| Compound | Space group | System | Theory | Volume [Å3/atom] | measured |
|---|---|---|---|---|---|
| AlB2-type hafnium diboride | No. 191 | [1-100] axis strained uniaxially by +1% | r²SCAN-L | 10.0 | unstrained HfB2 (P6/mmm): volume 9.90 Å³/atom (diffraction) |
| MnNi5Fe2 | I4/mmm | - | MEAM (force field) | 11.4 | - |